{"formula": "Li2O", "sg": "Pn-3m", "xc": "PBE", "ΔEf [eV/atom]": -1.58, "measured": "Li2O (antifluorite, Fm-3m): formation enthalpy -598.73 kJ/mol (298 K)"}
{"formula": "KCuAs", "sg": "P63/mmc", "xc": "PBEsol", "ρ [g/cm3]": 4.035, "mean distance to the closest neighbouring atom [Å]": 2.714, "a [Å]": 4.030, "c lattice constant [Å]": 10.39, "⟨dNN⟩ (Cu site, 3-fold coordination) [Å]": 2.327}
{"formula": "GaGeO₆Si", "sg": "P2", "case": "+0.75% equibiaxial strain in (010)", "xc": "MACE-MPA-0 (machine-learned potential)", "strain-induced change in total energy [meV atom⁻¹]": 0.300, "mean in-plane normal stress in the tension-positive convention [GPa]": 0.380}
{"formula": "MoS₂ (moly disulfide)", "case": "2D sheet, -1.5% uniaxial strain along the shortest lattice vector", "xc": "r2SCAN", "electron effective mass m* [mₑ]": 0.44}
{"formula": "MoO₉W₂", "sg": "Cmmm", "xc": "PBE", "ΔEf [eV/atom]": -2.03}
{"formula": "MgPt3N3F3", "sg": "Pm", "xc": "PET-MAD-S 1.6 (machine-learned potential)", "remark": "without LO-TO splitting", "highest optical phonon frequency at Γ [cm^-1]": 837}
{"formula": "Mo₃S₈Ta", "sg": "P-6m2", "xc": "PBE+D3(BJ)", "N(E) within ~0.4 eV of EF [states/eV per atom]": 0.173}
{"formula": "ordered In₀.₅Ga₀.₅Te", "sg": "I4/mcm", "case": "biaxially strained by +3.6% in the (001) plane, cell otherwise fixed", "xc": "r2SCAN", "remark": "without LO-TO splitting", "highest optical phonon frequency at Γ [cm^-1]": 224}
{"formula": "Al₂Co₂Ti₃", "sg": "C2/m", "case": "-1.5% equibiaxial strain in (001)", "xc": "PBE", "calculated VBM–CBM gap [eV]": 0.00}
{"formula": "CoCu3", "sg": "Pmmm", "case": "+2% biaxial strain in the (001) plane", "xc": "PBEsol", "cell volume per atom [Å3/atom]": 11.4}
{"formula": "ordered Ni₂Ge₀.₂₅Si₀.₇₅", "sg": "Pm", "xc": "PET-OMat-S (machine-learned potential)", "ΔEf [eV/atom]": -0.48}
{"formula": "LaNaO₆Sn₂", "sg": "Fm-3m", "case": "at a pressure of 2.5 GPa", "xc": "HSE06@PBE", "calculated VBM–CBM gap [eV]": 3.67}
{"formula": "Cd₆S₅Se", "sg": "P-3m1", "xc": "PET-OMAD-S (machine-learned potential)", "remark": "without LO-TO splitting", "highest optical phonon frequency at Γ [cm^-1]": 260}
{"formula": "cubic Laves phase Ir₂Sc", "xc": "PBEsol", "N(E) within ~0.2 eV of EF [states/eV per atom]": 0.644}
{"formula": "Ru3Cu4Al3", "sg": "Pm", "xc": "r2SCAN", "N(E) within ~0.2 eV of EF [states/eV per atom]": 0.493}
{"formula": "AlB₂Fe₂ MAB phase", "xc": "MACE-MPA-0 (machine-learned potential)", "cell volume per atom [Å3/atom]": 8.6, "measured": "volume 9.28 Å³/atom (diffraction)"}